Relaxed structures from a DFT study of interstitial Mo in GeO2 (P42/mnm)

They can include metastable forms and reference structures, such as a clean host or a free molecule. Learned potentials proposed many of the starting structures, and made any amorphous part.

A periodic cell (Ge32MoO64, charge +2, net moment 2 μB), relaxed in HSE06 with forces of up to 0.33 eV/Å left:
97
Lattice="0 8.8233 -5.7402 8.8233 0 -5.7402 -8.8233 0 -5.7402" pbc="T T T"
O 1.006 8.061 -15.89
O -1.255 7.438 -14.392
O 1.308 5.767 -14.333
O -3.427 7.98 -13.026
O 0.854 3.639 -12.929
O -0.861 5.258 -12.913
Ge -2.134 6.588 -12.937
Ge 2.233 6.633 -12.912
O 0.893 7.994 -12.923
O 5.277 7.979 -12.917
O 1.288 1.565 -11.48
O -1.313 3.04 -11.48
O 3.075 3.123 -11.48
Ge -4.36 4.379 -11.48
Ge -0.002 4.442 -11.48
Ge 4.427 4.44 -11.481
O -3.058 5.799 -11.48
O 1.35 5.793 -11.481
O 5.751 5.78 -11.48
O -5.669 7.001 -11.48
O -1.345 7.489 -11.48
O 3.087 7.467 -11.48
Ge -3.901 8.718 -11.48
Ge 4.417 8.821 -11.48
Ge 8.626 8.794 -11.481
Ge -2.213 2.21 -10.054
O 5.294 3.561 -10.052
O -0.868 0.829 -10.035
Ge 2.195 2.406 -9.974
O -3.505 3.558 -10.049
O 0.854 3.639 -10.032
O -5.245 5.159 -10.023
O -0.861 5.258 -10.048
O 3.568 5.266 -10.032
Ge -6.61 6.375 -10.018
Ge -2.134 6.588 -10.024
Ge 2.233 6.633 -10.049
Ge 6.599 6.605 -10.03
O 0.893 7.994 -10.037
O 5.276 7.979 -10.043
O -3.427 7.981 -9.935
O -5.755 3.118 -8.661
O -5.748 7.425 -8.654
Ge 0.043 0.03 -8.6
Ge 4.382 0.022 -8.578
O -3.072 1.375 -8.611
O 1.299 1.433 -8.6
O 5.752 1.375 -8.61
O -1.328 3.047 -8.631
O 3.068 3.118 -8.56
Ge -4.359 4.397 -8.598
Ge -0.034 4.412 -8.589
Ge 4.464 4.397 -8.623
O -3.047 5.764 -8.62
O 1.309 5.767 -8.628
O 5.776 5.764 -8.601
O -1.255 7.438 -8.569
O 3.075 7.425 -8.567
O -5.38 0.973 -7.323
O -0.861 0.842 -7.18
O 3.536 0.847 -7.157
Ge -2.164 2.229 -7.205
Ge 2.196 2.216 -7.16
Ge 6.61 2.21 -7.166
Ge -6.629 2.406 -7.247
O -3.529 3.561 -7.169
O 0.848 3.57 -7.178
O 5.318 3.558 -7.172
O -0.899 5.24 -7.176
O 3.579 5.16 -7.198
O -5.255 5.266 -7.189
Ge 2.214 6.375 -7.202
Ge -2.225 6.605 -7.191
O 1.006 8.062 -7.07
Mo -6.25 0.04 -5.74
Ge 0.019 0.015 -5.74
O 5.776 1.343 -5.74
O -2.986 1.403 -5.74
O 1.332 1.372 -5.74
O -1.334 3.05 -5.74
O 3.078 3.046 -5.741
Ge -0.044 4.375 -5.74
O 1.258 5.686 -5.74
O -1.358 7.426 -5.74
O -0.861 0.842 -4.301
O 3.535 0.847 -4.324
Ge -2.164 2.229 -4.276
Ge 2.196 2.216 -4.321
O 0.849 3.57 -4.302
O -0.899 5.24 -4.305
O -5.379 0.974 -4.158
Ge 0.043 0.03 -2.88
Ge 4.382 0.022 -2.902
O 1.299 1.434 -2.881
Ge -0.034 4.412 -2.892
O -1.328 3.047 -2.85
O -0.868 0.829 -1.446

A periodic cell (Ge32MoO64, charge +1, net moment 1 μB), relaxed in HSE06 with forces of up to 0.26 eV/Å left:
97
Lattice="0 8.8233 -5.7402 8.8233 0 -5.7402 -8.8233 0 -5.7402" pbc="T T T"
O 1.054 7.942 -15.585
O 1.343 5.767 -14.32
O -1.325 7.442 -14.348
Ge 0.03 8.801 -14.277
O 0.899 3.793 -12.991
O -0.905 5.266 -12.918
Ge -2.184 6.597 -12.908
Ge 2.225 6.609 -12.885
O -3.514 7.97 -12.92
O 0.876 7.954 -12.862
O 5.324 7.969 -12.883
O -1.35 3.034 -11.493
O 3.072 3.118 -11.506
Ge -4.392 4.409 -11.487
Ge -0.023 4.429 -11.506
O -3.067 5.766 -11.476
O 1.346 5.775 -11.458
O 5.749 5.766 -11.47
O -1.323 7.446 -11.477
O 3.097 7.447 -11.461
Ge 0.005 8.816 -11.458
Ge 4.41 8.812 -11.458
O -5.709 7.388 -11.447
O 7.451 7.422 -11.446
Ge -4.126 8.786 -11.438
O 0.808 3.588 -10.054
Ge -2.263 2.236 -10.017
Ge 2.086 2.291 -10.012
O -3.533 3.58 -10.048
O 5.288 3.564 -10.042
O -5.24 5.226 -10.04
O -0.867 5.234 -10.047
O 3.55 5.251 -10.034
Ge -6.578 6.48 -9.965
Ge -2.13 6.587 -10.031
Ge 2.218 6.617 -10.044
Ge 6.566 6.597 -10.009
O -3.411 7.92 -10.001
O 0.886 7.975 -10.043
O 5.278 7.986 -10.013
O -0.973 0.852 -9.927
O -5.69 3.083 -8.681
O -3.137 1.388 -8.559
O 5.704 1.386 -8.634
O 3.059 3.018 -8.62
O -1.353 3.058 -8.601
O 7.487 3.058 -8.594
Ge -4.352 4.43 -8.588
Ge -0.017 4.41 -8.59
Ge 4.401 4.391 -8.628
Ge 8.782 4.463 -8.644
O 1.34 5.742 -8.628
O -3.038 5.752 -8.604
O 5.736 5.761 -8.588
O -5.654 7.372 -8.56
O -1.265 7.409 -8.582
O 3.104 7.42 -8.598
Ge -4.369 8.753 -8.571
O 1.257 1.382 -8.469
Ge -6.616 2.49 -7.284
O 3.566 0.815 -7.168
Ge -2.179 2.215 -7.17
Ge 2.208 2.179 -7.158
Ge 6.561 2.228 -7.19
O -3.52 3.566 -7.162
O 0.875 3.589 -7.171
O 5.256 3.559 -7.182
O -5.258 5.247 -7.175
O 3.543 5.226 -7.176
O -0.862 5.256 -7.156
Ge 2.2 6.518 -7.205
Ge -2.201 6.589 -7.178
O 0.991 8.001 -7.227
O -0.9 0.81 -7.141
O -5.35 0.791 -7.05
O -7.84 1.72 -6.314
Ge 8.394 0.12 -5.734
O -3.022 1.384 -5.722
O 1.337 1.359 -5.738
O 5.759 1.35 -5.722
O 3.083 3.042 -5.748
O -1.326 3.052 -5.729
Ge -4.405 4.409 -5.734
Ge 0.008 4.404 -5.739
O 1.342 5.775 -5.724
Mo -6.882 0.22 -5.572
O -5.184 0.633 -4.338
O -0.864 0.83 -4.29
O 3.549 0.84 -4.294
Ge -2.173 2.223 -4.281
Ge 2.196 2.199 -4.346
O 0.871 3.602 -4.311
O -0.884 5.272 -4.317
O 1.358 1.418 -2.952
Ge 0.062 0.016 -2.878
Ge 4.367 0.004 -2.844
O -1.062 0.761 -1.535

A periodic cell (Ge32MoO64), relaxed in HSE06 with forces of up to 0.33 eV/Å left:
97
Lattice="0 8.8233 -5.7402 8.8233 0 -5.7402 -8.8233 0 -5.7402" pbc="T T T"
O 1.033 7.925 -15.55
O 1.353 5.756 -14.318
O -1.33 7.432 -14.34
Ge 0.039 8.802 -14.273
O 0.911 3.797 -12.984
O -0.905 5.262 -12.915
Ge -2.187 6.595 -12.907
Ge 2.226 6.609 -12.887
O -3.513 7.967 -12.917
O 5.322 7.967 -12.882
O 0.872 7.946 -12.848
O -1.343 3.025 -11.491
O 3.085 3.166 -11.526
Ge -4.395 4.416 -11.489
Ge -0.015 4.427 -11.505
O -3.065 5.761 -11.478
O 1.355 5.774 -11.456
O 5.749 5.762 -11.47
O -5.721 7.395 -11.451
O -1.321 7.441 -11.477
O 3.099 7.45 -11.46
Ge 0.004 8.815 -11.454
Ge 4.411 8.814 -11.456
O 7.439 7.415 -11.439
Ge -4.144 8.787 -11.44
O -3.529 3.583 -10.052
O 0.805 3.595 -10.053
Ge -2.259 2.232 -10.012
Ge 2.057 2.251 -10.023
O 5.289 3.563 -10.039
O -5.243 5.239 -10.046
O -0.869 5.237 -10.049
O 3.559 5.26 -10.031
Ge -6.596 6.505 -9.972
Ge -2.128 6.59 -10.031
Ge 2.221 6.619 -10.041
Ge 6.563 6.593 -10.004
O -3.407 7.912 -10.008
O 0.881 7.967 -10.048
O 5.278 7.987 -10.01
O -1.015 0.835 -9.9
O -5.689 3.095 -8.69
Ge -4.455 0.014 -8.579
O -3.141 1.399 -8.556
O 5.704 1.387 -8.632
O 3.047 3.015 -8.624
O -1.35 3.062 -8.596
Ge -4.353 4.439 -8.597
Ge -0.012 4.413 -8.592
Ge 4.388 4.38 -8.626
Ge 8.793 4.457 -8.636
O 1.351 5.731 -8.632
O -3.035 5.753 -8.604
O 5.733 5.754 -8.585
O -5.658 7.376 -8.556
O -1.27 7.408 -8.584
O 3.111 7.425 -8.602
Ge -4.369 8.749 -8.575
O 1.233 1.387 -8.43
Ge -6.567 2.487 -7.269
O 0.983 7.968 -7.271
O 3.568 0.816 -7.166
Ge -2.18 2.215 -7.166
Ge 2.208 2.183 -7.16
Ge 6.571 2.214 -7.186
O -3.513 3.575 -7.169
O 0.873 3.597 -7.166
O 5.257 3.555 -7.181
O 3.539 5.23 -7.176
O -5.242 5.269 -7.184
O -0.863 5.259 -7.157
Ge 2.189 6.541 -7.203
Ge -2.197 6.594 -7.177
O -5.301 0.828 -7.068
O -0.911 0.801 -7.131
O -7.842 1.684 -6.426
Ge 8.414 0.105 -5.703
O -3.021 1.382 -5.717
O 1.338 1.36 -5.739
O 5.752 1.355 -5.72
O 3.082 3.046 -5.749
O -1.326 3.054 -5.726
Ge -4.402 4.416 -5.739
Ge 0.008 4.41 -5.737
O 1.334 5.777 -5.725
Mo -6.913 0.255 -5.578
Ge 2.196 2.201 -4.351
O -5.174 0.612 -4.328
O -0.866 0.827 -4.286
O 3.558 0.847 -4.299
Ge -2.175 2.22 -4.278
O 0.871 3.603 -4.314
O -0.884 5.267 -4.309
O 1.37 1.408 -2.983
Ge 0.076 0.024 -2.867
O -1.33 3.052 -2.851
O -1.083 0.737 -1.523

A periodic cell (Ge32MoO64, charge +4), relaxed in HSE06 with forces of up to 0.35 eV/Å left:
97
Lattice="0 8.8233 -5.7402 8.8233 0 -5.7402 -8.8233 0 -5.7402" pbc="T T T"
O 1.007 7.906 -15.64
O -1.31 7.468 -14.352
O 1.342 5.727 -14.309
Ge 4.409 8.78 -14.322
O 0.867 3.629 -12.931
O -0.874 5.263 -12.914
Ge -2.171 6.618 -12.899
Ge 2.222 6.613 -12.896
O -3.536 7.999 -12.922
O 0.879 7.996 -12.896
O 5.296 7.959 -12.914
O 1.259 1.69 -11.514
O -1.322 3.021 -11.48
Ge -0.022 4.448 -11.484
Ge 4.448 4.455 -11.475
O -3.069 5.788 -11.476
O 1.345 5.783 -11.48
O 5.759 5.767 -11.475
O -5.74 7.356 -11.505
O -1.344 7.487 -11.47
O 3.086 7.454 -11.482
Ge 4.409 8.786 -11.475
Mo -7.104 8.743 -11.315
O -3.53 3.56 -10.053
Ge 2.224 6.613 -10.062
Ge -2.258 2.269 -10.007
Ge 2.243 2.462 -9.992
O 0.856 3.627 -10.034
O 5.299 3.585 -10.045
O -5.196 5.181 -10.045
O -0.872 5.259 -10.043
O 3.557 5.251 -10.036
Ge -6.532 6.318 -9.962
Ge -2.165 6.616 -10.048
Ge 6.587 6.569 -10.006
O -3.558 8.005 -10.041
O 0.894 7.985 -10.037
O 5.3 7.968 -10.037
O -0.927 0.88 -9.907
O -3.129 1.389 -8.563
O 1.342 1.392 -8.643
O 5.681 1.388 -8.648
O -5.684 3.06 -8.645
O -1.351 3.068 -8.601
O 3.127 3.062 -8.571
O 7.463 3.071 -8.609
Ge -4.342 4.402 -8.578
Ge -0.029 4.422 -8.592
Ge 4.462 4.424 -8.632
Ge 8.79 4.409 -8.618
O 1.337 5.746 -8.639
O -3.058 5.771 -8.636
O 5.763 5.776 -8.578
O -5.716 7.386 -8.624
O 3.114 7.405 -8.619
O -1.307 7.458 -8.591
Ge 4.399 8.792 -8.623
Ge -0.028 0.042 -8.491
Ge 2.263 6.424 -7.252
O 3.553 0.822 -7.179
Ge -2.194 2.242 -7.17
Ge 2.202 2.191 -7.163
Ge 6.558 2.27 -7.206
Ge -6.578 2.416 -7.239
O -3.515 3.584 -7.159
O 0.871 3.568 -7.18
O 5.287 3.565 -7.173
O 3.593 5.206 -7.177
O -5.255 5.253 -7.184
O -0.855 5.266 -7.159
Ge -2.231 6.563 -7.206
O 1.031 7.964 -7.205
O -0.877 0.871 -7.124
O -5.442 0.758 -7.042
Ge -4.22 0.052 -5.751
Ge 8.108 0.168 -5.756
Ge 4.459 4.373 -5.751
Ge 0.014 0.009 -5.711
O 5.881 1.264 -5.739
O -3.069 1.417 -5.729
O 1.35 1.356 -5.737
O 3.092 3.034 -5.744
O -5.701 3.115 -5.745
O -1.336 3.056 -5.729
Ge -0.004 4.378 -5.734
O 1.37 5.733 -5.727
O -1.388 7.396 -5.736
O -5.489 0.765 -4.418
O 3.564 0.834 -4.303
O -0.856 0.856 -4.299
Ge -2.187 2.228 -4.293
Ge 2.212 2.193 -4.32
O 0.875 3.57 -4.293
O -0.855 5.271 -4.306
Ge 0.035 0.009 -2.913
O 1.367 1.396 -2.845
O -0.938 0.889 -1.579

A periodic cell (Ge32MoO64, charge +6), relaxed in DD-RSH-CAM with forces of up to 0.14 eV/Å left:
97
Lattice="0 8.8233 -5.7402 8.8233 0 -5.7402 -8.8233 0 -5.7402" pbc="T T T"
O 1.034 8.076 -15.923
O -1.309 7.426 -14.385
O 1.29 5.773 -14.309
Ge 4.45 8.772 -14.285
Ge -2.2 6.464 -13.007
O -3.477 7.926 -12.973
O 0.761 3.649 -12.912
O -0.879 5.273 -12.922
Ge 2.206 6.634 -12.895
O 0.858 8.022 -12.926
O 5.279 7.955 -12.895
O 1.246 1.406 -11.48
O 2.976 3.029 -11.48
O -1.369 3.05 -11.481
Ge -0.08 4.472 -11.48
Ge 4.417 4.473 -11.48
O -3.052 5.764 -11.48
O 1.302 5.808 -11.48
O 5.751 5.768 -11.48
O -5.687 7.301 -11.478
O 3.05 7.481 -11.48
O -1.456 7.552 -11.481
Ge -2.89 8.613 -11.48
Ge 8.583 8.764 -11.48
Ge -2.26 2.215 -10.053
O 5.237 3.566 -10.065
O 3.518 5.242 -10.05
Ge 2.206 6.634 -10.065
Ge 6.603 6.589 -10.056
O 5.279 7.955 -10.066
O -0.885 0.818 -10.029
O -3.562 3.566 -10.032
O 0.761 3.649 -10.048
O -5.259 5.234 -10.041
O -0.879 5.273 -10.039
Ge -6.65 6.41 -9.968
Ge -2.199 6.464 -9.954
O -3.476 7.926 -9.987
O 0.858 8.023 -10.034
Ge 2.075 2.513 -9.947
Ge 8.766 4.429 -8.653
O 5.746 5.736 -8.653
O 1.29 5.773 -8.651
Ge 4.45 8.773 -8.677
Ge -0.025 0.033 -8.591
O -3.095 1.361 -8.571
O 1.332 1.429 -8.635
O -5.751 3.087 -8.624
O -1.362 3.067 -8.637
O 3.072 3.087 -8.598
O 7.461 3.067 -8.584
Ge -4.406 4.412 -8.594
Ge -0.057 4.429 -8.568
Ge 4.417 4.412 -8.627
O -3.077 5.736 -8.568
O -5.755 7.433 -8.639
O -1.308 7.426 -8.576
O 3.068 7.433 -8.581
Ge -6.748 2.513 -7.274
Ge 2.174 6.41 -7.252
O 3.551 0.837 -7.196
Ge 2.231 2.22 -7.17
Ge 6.563 2.216 -7.168
Ge -2.189 2.33 -7.211
O -3.586 3.566 -7.156
O 0.861 3.577 -7.188
O 5.261 3.566 -7.189
O -5.305 5.242 -7.171
O 3.565 5.234 -7.179
O -0.87 5.255 -7.158
Ge -2.22 6.589 -7.165
O -5.38 0.79 -7.149
O -0.905 0.847 -7.139
O 1.038 8.077 -7.034
Ge 4.397 0.001 -5.74
Ge 0.141 0.102 -5.741
Mo -6.195 0.151 -5.742
O 5.754 1.342 -5.74
O 1.382 1.401 -5.74
O -3.062 1.471 -5.74
O -1.347 3.086 -5.741
O 3.078 3.051 -5.74
Ge -0.001 4.385 -5.74
Ge 4.425 4.37 -5.74
O 1.346 5.739 -5.74
O -1.363 7.408 -5.74
O -5.381 0.787 -4.334
O -0.906 0.848 -4.343
O 3.551 0.837 -4.285
Ge 2.232 2.22 -4.311
Ge -2.19 2.33 -4.27
O 0.861 3.577 -4.293
O -0.87 5.255 -4.323
Ge -0.027 0.035 -2.892
O -3.095 1.361 -2.91
O 1.332 1.429 -2.845
O -0.884 0.818 -1.452

A periodic cell (Ge32MoO64, charge +5, net moment 1 μB), relaxed in DD-RSH-CAM with forces of up to 0.25 eV/Å left:
97
Lattice="0 8.8233 -5.7402 8.8233 0 -5.7402 -8.8233 0 -5.7402" pbc="T T T"
O 0.881 7.945 -15.733
O -1.333 7.473 -14.369
O 0.847 3.616 -12.925
O -0.856 5.28 -12.923
Ge -2.167 6.619 -12.897
Ge 2.191 6.607 -12.912
O -3.505 7.992 -12.931
O 0.858 7.987 -12.911
O 5.321 7.974 -12.874
O 1.318 1.61 -11.518
O -1.361 3.083 -11.477
O 3.098 3.122 -11.492
Ge 4.431 4.437 -11.475
Ge -0.014 4.473 -11.486
O -3.047 5.778 -11.473
O 1.349 5.777 -11.481
O -5.688 7.36 -11.499
O 3.04 7.431 -11.486
O -1.344 7.494 -11.464
Ge 4.277 8.728 -11.473
Mo -7.042 8.686 -11.273
O 5.333 8.002 -10.081
O -0.921 0.913 -9.982
Ge 2.206 2.452 -10.019
O -3.542 3.553 -10.049
O 0.837 3.625 -10.04
O 5.288 3.572 -10.045
O -5.171 5.173 -10.04
O -0.848 5.278 -10.03
O 3.559 5.256 -10.043
Ge -6.5 6.285 -9.964
Ge 6.6 6.5 -9.998
Ge -2.148 6.617 -10.045
Ge 2.203 6.604 -10.046
O -3.54 8.012 -10.035
O 0.882 7.975 -10.012
Ge -2.206 2.381 -9.949
O 1.339 1.38 -8.659
O -3.076 1.407 -8.577
O 5.72 1.392 -8.635
O 3.101 3.047 -8.595
O -5.708 3.059 -8.637
O -1.326 3.11 -8.565
Ge -4.356 4.387 -8.567
Ge 0.01 4.441 -8.587
Ge 4.439 4.413 -8.644
Ge 8.816 4.418 -8.616
O -7.471 5.727 -8.588
O 1.361 5.747 -8.618
O -3.045 5.758 -8.634
O 5.769 5.759 -8.579
O -5.745 7.399 -8.642
O 3.123 7.411 -8.628
O -1.313 7.46 -8.556
Ge -4.367 8.77 -8.574
Ge 4.425 8.814 -8.617
Ge -0.05 0.043 -8.517
Ge 6.605 2.365 -7.255
O 3.561 0.805 -7.191
Ge -2.178 2.244 -7.156
Ge 2.198 2.191 -7.172
Ge -6.601 2.395 -7.233
O -3.522 3.574 -7.157
O 0.881 3.565 -7.177
O 5.271 3.556 -7.182
O 3.602 5.208 -7.182
O -5.247 5.264 -7.187
Ge 2.289 6.45 -7.249
Ge -2.207 6.493 -7.207
O -5.348 0.762 -7.081
O -0.86 0.877 -7.134
O -0.819 5.261 -7.148
O 1.054 8.003 -7.144
Ge -4.171 0.062 -5.768
O 3.097 3.027 -5.75
Ge 4.462 4.376 -5.758
Ge 0.019 0.005 -5.698
Ge 7.329 0.216 -5.729
O 1.371 1.339 -5.739
O 5.888 1.277 -5.746
O -3.027 1.409 -5.725
O -1.328 3.062 -5.725
Ge 0.021 4.365 -5.73
O -3.055 5.742 -5.735
O 1.412 5.733 -5.72
O -1.347 7.356 -5.73
O -5.473 0.747 -4.482
O 3.573 0.832 -4.307
O -0.832 0.856 -4.269
Ge -2.17 2.221 -4.3
Ge 2.213 2.197 -4.324
O 0.886 3.568 -4.293
O -0.828 5.261 -4.307
Ge 0.049 0.007 -2.855
O -1.34 3.095 -2.896
O 1.373 1.391 -2.838
O -0.919 0.902 -1.475

A periodic cell (Ge32MoO64, charge +4, net moment 2 μB), relaxed in DD-RSH-CAM with forces of up to 0.22 eV/Å left:
97
Lattice="0 8.8233 -5.7402 8.8233 0 -5.7402 -8.8233 0 -5.7402" pbc="T T T"
O 0.94 7.887 -15.72
Ge -0.002 4.435 -14.358
O -1.335 7.456 -14.371
O 1.363 5.718 -14.307
Ge 0.049 8.795 -14.327
O 0.842 3.629 -12.919
O -0.865 5.274 -12.914
Ge -2.169 6.624 -12.901
Ge 2.211 6.598 -12.902
O -3.525 8.006 -12.92
O 0.881 7.966 -12.906
O 5.312 7.976 -12.884
O 1.34 1.693 -11.474
O -1.356 3.068 -11.474
O 3.126 3.127 -11.474
Ge -4.4 4.409 -11.474
Ge -0.013 4.476 -11.474
O -3.064 5.788 -11.474
O 1.355 5.769 -11.474
O -5.707 7.345 -11.474
O 3.054 7.429 -11.474
O -1.348 7.489 -11.474
Ge 4.302 8.728 -11.474
Mo -7.018 8.76 -11.475
O 5.311 7.976 -10.063
O -0.887 0.905 -9.972
Ge -2.23 2.365 -9.958
Ge 2.225 2.439 -9.989
O -3.559 3.566 -10.05
O 0.841 3.629 -10.029
O 5.305 3.571 -10.037
O -5.234 5.213 -10.029
O -0.865 5.274 -10.034
O 3.576 5.257 -10.038
Ge -6.578 6.422 -9.964
Ge 6.596 6.511 -9.995
Ge -2.169 6.624 -10.048
Ge 2.211 6.598 -10.046
O -3.525 8.006 -10.028
O 0.881 7.966 -10.043
O -3.084 1.399 -8.583
O 1.377 1.388 -8.645
O 5.74 1.399 -8.625
O -5.709 3.065 -8.632
O -1.334 3.099 -8.582
O 3.115 3.065 -8.576
Ge -4.378 4.415 -8.576
Ge -0.002 4.435 -8.59
Ge 4.445 4.415 -8.632
O 1.364 5.718 -8.641
O -3.06 5.758 -8.637
O 5.763 5.758 -8.571
O -5.719 7.408 -8.595
O 3.104 7.408 -8.612
O -1.336 7.456 -8.578
Ge -4.413 8.795 -8.592
Ge 0.048 8.796 -8.621
Ge 4.411 8.795 -8.615
O -0.829 0.85 -7.183
O 3.576 0.829 -7.166
Ge -2.158 2.22 -7.169
Ge 2.201 2.196 -7.159
Ge -6.598 2.439 -7.219
Ge 6.594 2.365 -7.25
O -3.519 3.571 -7.17
O 0.873 3.561 -7.18
O 5.265 3.566 -7.158
O 3.589 5.213 -7.179
O -5.247 5.257 -7.17
O -0.836 5.261 -7.158
Ge 2.246 6.421 -7.244
Ge -2.227 6.511 -7.213
O 0.938 7.887 -7.228
O -5.391 0.757 -7.064
Ge 0.017 0.005 -5.734
Ge -4.182 0.065 -5.734
Ge 7.416 0.234 -5.734
O 5.917 1.245 -5.734
O 1.369 1.343 -5.734
O -3.014 1.402 -5.734
O 3.08 3.038 -5.734
O -1.319 3.05 -5.734
Ge -4.368 4.428 -5.734
Ge 0.023 4.376 -5.734
O -3.053 5.741 -5.734
O 1.389 5.713 -5.734
O -1.376 7.367 -5.734
O -5.391 0.756 -4.405
O -0.829 0.85 -4.285
O 3.576 0.829 -4.302
Ge -2.158 2.22 -4.299
Ge 2.201 2.196 -4.309
O 0.872 3.561 -4.287
O -0.836 5.261 -4.31
O -1.335 3.099 -2.886
O 1.377 1.388 -2.823
O -0.887 0.905 -1.496

A periodic cell (Ge32MoO64, charge +3, net moment 1 μB), relaxed in DD-RSH-CAM with forces of up to 0.17 eV/Å left:
97
Lattice="0 8.8233 -5.7402 8.8233 0 -5.7402 -8.8233 0 -5.7402" pbc="T T T"
O 1.039 8.076 -15.916
O -1.265 7.44 -14.394
O 1.311 5.764 -14.329
O -3.441 7.965 -13.036
O 0.832 3.64 -12.922
O -0.855 5.262 -12.913
Ge -2.127 6.571 -12.944
Ge 2.228 6.634 -12.909
O 0.877 7.998 -12.928
O 5.277 7.972 -12.907
O 1.341 1.542 -11.48
O -1.329 3.043 -11.481
O 3.07 3.118 -11.48
Ge -4.365 4.373 -11.48
Ge 4.427 4.443 -11.48
Ge -0.016 4.452 -11.481
O -3.057 5.803 -11.48
O 1.35 5.796 -11.48
O 5.761 5.773 -11.48
O -5.724 7.074 -11.48
O -1.383 7.51 -11.481
O 3.075 7.471 -11.48
Ge -3.789 8.691 -11.48
Ge 4.413 8.82 -11.48
Ge 8.629 8.769 -11.481
Ge -2.222 2.211 -10.055
O 5.285 3.56 -10.05
Ge 2.228 6.635 -10.051
O 5.277 7.972 -10.053
O -0.852 0.827 -10.041
Ge 2.164 2.436 -9.969
O -3.522 3.558 -10.047
O 0.832 3.64 -10.038
O -5.242 5.178 -10.03
O -0.855 5.262 -10.048
O 3.571 5.265 -10.033
Ge -6.62 6.371 -10.007
Ge -2.127 6.571 -10.017
Ge 6.606 6.594 -10.035
O 0.877 7.998 -10.033
O -3.44 7.965 -9.925
O -5.753 3.104 -8.651
O -5.752 7.426 -8.65
Ge 0.031 0.043 -8.597
Ge 4.404 0 -8.555
O -3.073 1.369 -8.602
O 1.303 1.438 -8.601
O 5.75 1.369 -8.618
O -1.338 3.049 -8.635
O 7.486 3.05 -8.586
O 3.069 3.104 -8.569
Ge -4.364 4.404 -8.598
Ge -0.038 4.413 -8.587
Ge 4.46 4.404 -8.623
Ge 8.785 4.413 -8.634
O -3.038 5.761 -8.615
O 1.311 5.764 -8.632
O 5.785 5.762 -8.606
O -1.265 7.44 -8.567
O 3.071 7.426 -8.57
O -5.433 0.919 -7.293
Ge -6.659 2.436 -7.251
O 3.545 0.841 -7.167
O -0.861 0.852 -7.178
Ge -2.16 2.248 -7.207
Ge 2.196 2.215 -7.159
Ge 6.602 2.211 -7.166
O -3.539 3.56 -7.17
O 0.844 3.568 -7.182
O 5.302 3.558 -7.174
O -0.882 5.242 -7.175
O 3.583 5.179 -7.191
O -5.252 5.265 -7.188
Ge 2.204 6.371 -7.214
Ge -2.217 6.594 -7.185
O 1.039 8.076 -7.044
Ge 0.022 0.024 -5.74
Mo -6.164 0.081 -5.74
O 5.778 1.344 -5.74
O -2.978 1.409 -5.74
O 1.344 1.368 -5.74
O 3.071 3.044 -5.74
O -1.339 3.059 -5.74
Ge -0.033 4.373 -5.74
O 1.284 5.68 -5.74
O -1.354 7.415 -5.74
O 3.545 0.841 -4.314
O -0.861 0.852 -4.303
Ge -2.16 2.248 -4.274
Ge 2.196 2.215 -4.322
O 0.844 3.569 -4.298
O -0.882 5.242 -4.306
O -5.432 0.919 -4.188
Ge 0.031 0.044 -2.884
Ge 4.404 0 -2.926
O 1.303 1.439 -2.88
O -0.852 0.827 -1.439

A periodic cell (Ge32MoO64, charge +2, net moment 2 μB), relaxed in DD-RSH-CAM with forces of up to 0.38 eV/Å left:
97
Lattice="0 8.8233 -5.7402 8.8233 0 -5.7402 -8.8233 0 -5.7402" pbc="T T T"
O 0.995 8.068 -15.895
O -1.268 7.441 -14.392
O 1.318 5.762 -14.338
O -3.434 7.979 -13.023
O 0.849 3.637 -12.928
O -0.851 5.262 -12.913
Ge -2.133 6.586 -12.939
Ge 2.232 6.633 -12.914
O 0.882 7.993 -12.927
O 5.267 7.979 -12.918
O 1.322 1.569 -11.48
O -1.323 3.043 -11.481
O 3.08 3.127 -11.481
Ge -4.359 4.376 -11.481
Ge -0.001 4.442 -11.481
Ge 4.428 4.439 -11.48
O -3.049 5.797 -11.48
O 1.358 5.793 -11.48
O 5.756 5.777 -11.48
O -5.691 7.008 -11.48
O -1.354 7.491 -11.481
O 3.077 7.468 -11.48
Ge -3.89 8.722 -11.48
Ge 4.415 8.821 -11.48
Ge 8.617 8.779 -11.481
Ge -2.215 2.211 -10.053
O -0.862 0.833 -10.04
Ge 2.197 2.409 -9.974
O -3.514 3.555 -10.05
O 0.849 3.637 -10.033
O 5.29 3.561 -10.049
O -5.234 5.162 -10.024
O -0.851 5.262 -10.048
O 3.577 5.268 -10.032
Ge -6.603 6.367 -10.02
Ge -2.133 6.586 -10.022
Ge 2.232 6.633 -10.047
Ge 6.597 6.602 -10.031
O 0.882 7.993 -10.034
O 5.267 7.979 -10.042
O -3.434 7.979 -9.938
O -5.762 3.12 -8.661
O -5.756 7.424 -8.653
Ge 0.04 0.035 -8.604
Ge 4.38 0.024 -8.578
O -3.063 1.374 -8.609
O 1.303 1.435 -8.598
O 5.76 1.373 -8.612
O -1.333 3.05 -8.631
O 7.49 3.05 -8.59
O 3.06 3.12 -8.56
Ge -4.361 4.396 -8.598
Ge -0.032 4.412 -8.591
Ge 4.463 4.396 -8.623
Ge 8.791 4.412 -8.63
O -3.041 5.763 -8.619
O 1.318 5.762 -8.623
O 5.783 5.763 -8.602
O -1.268 7.441 -8.569
O 3.068 7.424 -8.567
O -5.387 0.966 -7.327
O -0.854 0.845 -7.18
O 3.543 0.847 -7.158
Ge -2.162 2.234 -7.205
Ge 2.194 2.217 -7.159
Ge 6.609 2.211 -7.168
Ge -6.626 2.409 -7.246
O -3.534 3.561 -7.171
O 0.838 3.566 -7.179
O 5.31 3.555 -7.171
O -0.89 5.243 -7.178
O 3.59 5.163 -7.197
O -5.247 5.268 -7.189
Ge 2.22 6.367 -7.201
Ge -2.226 6.602 -7.19
O 0.994 8.068 -7.065
Mo -6.239 0.034 -5.74
Ge 0.021 0.016 -5.74
O 5.782 1.345 -5.74
O -2.971 1.399 -5.74
O 1.34 1.369 -5.74
O 3.069 3.048 -5.74
O -1.341 3.055 -5.74
Ge -0.045 4.377 -5.74
O 1.266 5.675 -5.74
O -1.371 7.425 -5.74
O -0.854 0.845 -4.301
O 3.543 0.847 -4.323
Ge -2.162 2.234 -4.275
Ge 2.194 2.217 -4.322
O 0.838 3.566 -4.301
O -0.89 5.243 -4.303
O -5.387 0.966 -4.154
Ge 0.04 0.035 -2.877
Ge 4.38 0.024 -2.902
O 1.303 1.435 -2.883
O -0.862 0.833 -1.441
